First-principles data

Li4P2S6 [P-31m] by HSE06+D3 -> calculated VBM–CBM gap 3.60 eV [observed: Li4P2S6 (trigonal P321): band gap 3.74 eV (powder, diffuse reflectance spectroscopy)]
lithium tin oxide Li8SnO6 [R-3] by DD-RSH-CAM with spin-orbit coupling -> calculated VBM–CBM gap 8.10 eV
BaMgBi2 [P21/m] by r2SCAN+rVV10 -> calculated VBM–CBM gap 0.00 eV
Zr2SeS2 [C2/m] by PBEsol -> calculated VBM–CBM gap 0.00 eV
barium aluminum telluride BaAl4Te7 [Pmn21] by HSE06 -> calculated VBM–CBM gap 2.38 eV
rubidium titanium oxide Rb2TiO3 [P21/m] by HSE06 -> calculated VBM–CBM gap 4.99 eV
Ca3Mg3Ge2S8 [R3m] by HSE06 -> calculated VBM–CBM gap 1.23 eV
K2(NO3)I [R3m] by r2SCAN -> calculated VBM–CBM gap 3.41 eV